First-principles data

formula; symmetry; system; observed; method; remark; result
ScZn3AlO6; R3m; pressurized to 4.5 GPa; -; evGW0@r²SCAN; -; calculated bandgap 4.59 eV
Mo6Al7; R-3m; +1% [0001] uniaxial strain; -; PBEsol; -; "mean density of states in a window of roughly ±0.4 eV centred on EF 0.574 states/eV per atom; energy relative to the unstrained structure 1.466 meV per atom; uniaxial tensile stress (negative in compression) 3.206 GPa"
WCl6; P-31m; using the TcCl6 cell parameters; -; HSE06; -; calculated bandgap 2.27 eV
alpha-Al4SiC4; -; -; a = 3.277, c = 21.676 Å (8H, X-ray diffraction), density 3.03 g/cm³ (hexagonal); HSE06; -; "cell parameter a 3.269 Å; c-axis lattice parameter 21.67 Å; ρ 3.047 g/cm^3; mean nearest-neighbour distance 1.934 Å; d_min(Al–first shell) 1.907 Å; maximum distance from Al to its first-shell neighbors 2.142 Å"
BeCd3S4; P-43m; -; -; PET-MAD-S 1.6 (machine-learned potential); -; incompressibility 69 GPa
monoclinic WO3; P21/c; +0.5% biaxial strain in the (010) plane; unstrained WO3 (P21/c): smallest direct gap 3.5 eV (direct optical gap, photoelectrochemical); DD-RSH-CAM+SOC; -; calculated smallest valence-to-conduction band gap at the same k-point 3.308 eV
TaAlSi; P21/m; +1.5% biaxial strain parallel to (010), zero out-of-plane strain; -; BEEF-vdW; -; mean density of states in a window of roughly ±0.4 eV centred on EF 0.384 states/eV per atom
TeSe3O; P1; pressurized to 4 GPa; -; PBEsol; -; "cell parameter a 3.959 Å; b 5.984 Å; c-axis lattice parameter 9.202 Å; ρ 6.035 g/cm^3; mean nearest-neighbour distance 2.267 Å; d_min(O–first shell) 2.010 Å"
BaPtPb3; I4mm; -; -; PET-OMat-S (machine-learned potential); -; "G_Hill 14.17 GPa; aggregate Young's modulus Y (VRH) 38.80 GPa; elastic stiffness constant C11 68.79 GPa; elastic stiffness constant C12 40.62 GPa; elastic stiffness constant C13 40.08 GPa; elastic stiffness constant C33 64.88 GPa"
Ca2AuO2I; R-3m; (10-10)-plane biaxial strain: +0.75%; -; PBEsol; -; volume 21.1 A^3/atom
BaSrCrSnO6; F-43m; -; -; LDA+U; -; "mean density of states in a window of roughly ±0.2 eV centred on EF 0.655 states/eV per atom; spin polarization near EF 83.10 %; highest spin magnetic moment among all atomic sites 2.478 μB"
LaYScAlO6; R3; (0001)-plane biaxial strain: -0.8%; -; MACE-MPA-0+D3(BJ) (machine-learned potential); -; volume 11.6 A^3/atom
Ca3WO6; Fm-3m; pressurized to 3 GPa; Ca3WO6 (P21/c) at ambient pressure: band gap 3.6 eV (powder, diffuse reflectance); mBJ; -; calculated bandgap 3.99 eV
MgGa2SSe3; P1; -; -; PET-OMat-S+D3(BJ) (machine-learned potential); -; "G_Hill 21.13 GPa; aggregate Young's modulus Y (VRH) 53.69 GPa; VRH Poisson's ratio 0.271; longitudinal sound velocity vl (polycrystalline) 3.970 km s⁻¹; vt (polycrystal) 2.227 km s⁻¹; Debye temperature ΘD from the average sound velocity 255.5 K"
InAl2GaP3As; Pm; -; -; PBEsol; -; formation enthalpy -0.40 eV atom⁻¹
Cd2ZnSb2; P3m1; on the lattice of Mg2ZnSb2; -; PET-MAD-S 1.6 (machine-learned potential); -; incompressibility 60 GPa
C4H6O2Te2; P-1; -; -; r²SCAN+D4; -; formation enthalpy -0.32 eV atom⁻¹
cubic perovskite TlNiF3; Pm-3m; (110)-plane biaxial strain: +1%; -; PBEsol+DMFT; -; "maximum PM-phase persistent d-shell moment 1.938 μB; max. instantaneous d moment 1.954 μB"
Sn6SSeTe4; P-3m1; -; -; revTPSS; -; formation enthalpy -0.37 eV atom⁻¹
CH7N7O4; Pc; (001)-plane biaxial strain: -1%; unstrained CH7N7O4 (Pc): volume 9.59 Å³/atom (293 K, diffraction); r²SCAN+D4; -; volume 8.9 A^3/atom
Mn3Co4Pt; P-4m2; +3% shear deformation between [100] and [001]; -; PBEsol; doubtful; "mean nearest-neighbour distance 2.439 Å; d_min(Pt–first shell) 2.527 Å; maximum distance from Pt to its first-shell neighbors 2.631 Å"
PdPbI6; R-3m; +1.5% biaxial strain parallel to (0001), zero out-of-plane strain; -; PET-MAD-S 1.6 (machine-learned potential); -; "energy relative to the unstrained structure 1.326 meV per atom; mean biaxial stress (tension positive) 0.307 GPa"
Zn7S3Se4; Imm2; -0.5% biaxial strain in the (001) plane; -; Stillinger-Weber (force field); -; "energy relative to the unstrained structure 0.396 meV per atom; mean biaxial stress (tension positive) -0.584 GPa"
HfPdCuIn; F-43m; -; -; PBEsol; -; volume 16.5 A^3/atom
CoAg3; Pm-3m; -; -; optB88-vdW; doubtful; "average Fermi velocity 1.884 10⁵ m/s; spin polarization near EF -77.91 %"
Cd2HgZnSe4; Imm2; -; -; HSE06; -; formation enthalpy -0.66 eV atom⁻¹
In6TeSe2S3; P3m1; ε = -3% along [11-20], all other strain components zero; -; HSE06+D3; -; "calculated smallest valence-to-conduction band gap at the same k-point 0.557 eV; energy relative to the unstrained structure 6.340 meV per atom; uniaxial tensile stress (negative in compression) -2.340 GPa"
BaCaHgP2; P1; P1 order with 50% unlike pairs; -; HSE06; -; calculated bandgap 1.07 eV
Rh3Ni3Ru2Al8; P4/mmm; +1% biaxial strain in the (001) plane; -; r²SCAN+SOC; -; "mean density of states in a window of roughly ±0.4 eV centred on EF 0.333 states/eV per atom; energy relative to the unstrained structure 2.821 meV per atom; mean biaxial stress (tension positive) 3.356 GPa"
Zr4MnCu; P4/mmm; -; -; SCAN+rVV10; doubtful: it includes the strain energy of another functional's geometry; formation enthalpy -0.04 eV atom⁻¹
Li2ZnGeTe4; I-42m; -; -; PBEsol; doubtful; hole conductivity effective mass (directional harmonic mean) 0.269 m_e
LaSm3N4; Pm-3m; -; -; r²SCAN; doubtful: the average over energy may be far from the value at the Fermi level itself, and can even change the other way; mean density of states in a window of roughly ±0.2 eV centred on EF 0.576 states/eV per atom